LaPt2Ge2 (space group No. 139)
functional: HSE12
atomic volume: 19.5 A^3/atom

BaNi3Ag2 (space group No. 191)
functional: TM
formation enthalpy: 0.18 eV per atom

YAsTe (space group P4/nmm), at 4.5 GPa
functional: PBEsol
density of electronic states g(E) within roughly 0.2 eV on either side of the Fermi level: 0.339 states/eV per atom

α-vanadium pentoxide (space group No. 59), under biaxial strain of +3% in the (100) plane
functional: r2SCAN
unit cell dimension a: 3.475 angstrom
b: 11.86 angstrom
ρ_calc: 3.250 g/cm³
mean nearest-neighbor separation: 1.684 angstrom
longest center-to-vertex distance in the V coordination polyhedron: 2.097 angstrom
perpendicular strain ε_⊥ along the (100) normal: -1.866 %
observed: V2O5 (Pmmn): a = 11.493, b = 3.562, c = 4.369 Å (powder X-ray diffraction, on the paper's own axes); unstrained V2O5 (orthorhombic, Pmmn): density 3.352 g/cm³ (298 K)

BaMg2As2 (space group Fddd)
functional: PBEsol
remark: without LO-TO splitting
maximum zone-center phonon frequency (no LO-TO splitting): 315 cm^-1

RbHgAuS2 (space group No. 67)
functional: HSE06
atomic volume: 29.0 A^3/atom

KAl2NbO6 (space group No. 12)
functional: r2SCAN
atomic volume: 11.7 A^3/atom

GaAl2As2Sb (space group No. 119)
functional: TASK
electron effective mass: 0.21 m0

silica (SiO2) (space group No. 72), uniaxially strained by -1.2% along [100]
functional: r²SCAN+D4
average electronic part of the relative permittivity: 2.362
direction-averaged n(0): 1.537
observed: unstrained SiO2 (amorphous): electronic permittivity 2.25; unstrained SiO2 (quartz, P3121): refractive index 1.55 (rounded)

CdY2Ag (space group P4/mmm), +2.4% biaxial strain in the (001) plane, other dimensions held
functional: PBEsol
remark: doubtful: differences from other cells or methods may come from unequal k-meshes, smearings or other settings
lowest optical-branch frequency at the BZ center (negative for an imaginary mode): 71.09 cm^-1

CdZn5O6 (space group No. 157)
functional: r2SCAN
atomic volume: 12.5 A^3/atom

Sn2Te3 (space group No. 164)
functional: r²SCAN+rVV10
theoretical energy gap: 0.00 eV

HfZr4S3Se7 (space group No. 156)
functional: rVV10
theoretical direct band gap: 0.880 eV

BaCu2SnS3Se (space group P1)
functional: PBEsol+D3(BJ)
reciprocal of the direction-averaged inverse hole effective mass: 1.453 m0

NaLuO2 (space group P63/mmc)
functional: PBEsol
atomic volume: 13.2 A^3/atom

magnesium telluride (MgTe) (space group No. 166), under biaxial strain of -0.5% in the (0001) plane
functional: rev-vdW-DF2
remark: without LO-TO splitting
maximum zone-center phonon frequency (no LO-TO splitting): 254 cm^-1

Ca2ZnF6 (space group No. 164)
functional: PET-MAD-S 1.6 (machine-learned potential)
bulk elastic modulus: 100 GPa

MgHgO2 (space group No. 59)
functional: PBEsol
lowest optical-branch frequency at the BZ center (negative for an imaginary mode): 44.43 cm^-1

Al5P4Sb (space group No. 44), using the Ga5P4Sb cell parameters
functional: PBEsol
remark: without LO-TO splitting
maximum zone-center phonon frequency (no LO-TO splitting): 446 cm^-1

bismuth vanadate (BiVO4) (space group No. 5)
functional: r2SCAN
onset energy of strong light absorption (abs. coeff. 10/μm): 3.696 eV
spectral reflectance at 589 nm: 16.70 %
real part of the complex refractive index at 589 nm: 2.382
absorption index k at 589 nm: 0.000
real part of the complex refractive index at 193 nm: 2.507
absorption index k at 193 nm: 1.597
observed: BiVO4 (phase not stated): refractive index 2.45 (at 670 nm, mean index)

Hf3TiCN3 (space group P4/mmm)
functional: HISS
density of electronic states g(E) within roughly 0.2 eV on either side of the Fermi level: 0.244 states/eV per atom

TiVMo2O6 (space group R3)
functional: WC
remark: doubtful
theoretical energy gap: 0.00 eV

LaAuAs (space group P3m1)
functional: PBEsol
product of resistivity and electron mean free path, averaged over directions: 16.30 10⁻¹⁶ Ω m²
ρλ figure of merit for basal-plane transport: 18.43 10⁻¹⁶ Ω m²
c-axis resistivity–mean free path product: 13.24 10⁻¹⁶ Ω m²
Poisson's ratio (Hill): 0.297
polycrystalline longitudinal sound velocity: 3.853 km s⁻¹
shear sound speed (polycrystalline): 2.071 km s⁻¹

Al2MoVN4 (space group No. 156)
functional: RPA@PBEsol
remark: doubtful: it includes the strain energy of another functional's geometry
formation enthalpy: -0.79 eV per atom

Gd4Pd3PtBi4 (space group No. 215)
functional: PET-OMat-S (machine-learned potential)
remark: without LO-TO splitting
maximum zone-center phonon frequency (no LO-TO splitting): 130 cm^-1

niobium diselenide (NbSe2) (space group No. 12)
functional: r²SCAN+rVV10
theoretical energy gap: 0.00 eV
observed: NbSe2 (P63/mmc): band gap 0 eV (a metal, no gap)

SnSi3 (space group No. 164)
functional: HSE06
theoretical direct band gap: 0.626 eV

Mo3Co2Ni (space group No. 187), using the Mo3Ru2Ni cell parameters
functional: SevenNet-0 (machine-learned potential)
lowest optical-branch frequency at the BZ center (negative for an imaginary mode): 40.27 cm^-1

SrSc2O4 (space group Cmcm)
functional: PBEsol
formation enthalpy: -3.42 eV per atom

Ga2Al4P5As (space group No. 156)
functional: PBEsol
formation enthalpy: -0.49 eV per atom

YGe2NbO8 (space group No. 119)
functional: r2SCAN
lowest optical-branch frequency at the BZ center (negative for an imaginary mode): 84.89 cm^-1
average lattice thermal conductivity at 300 K: 9.415 W/(m K)
in-plane (⊥ c) lattice thermal conductivity at 300 K: 8.903 W/(m K)
lattice thermal conductivity κ_L along c at 300 K: 10.44 W/(m K)
κ_l,avg (300 K, no isotope scattering): 9.464 W/(m K)

Hf2MoSiC4 (space group No. 156), uniaxially strained by +2.25% along [1-100]
functional: r²SCAN-L
atomic volume: 13.8 A^3/atom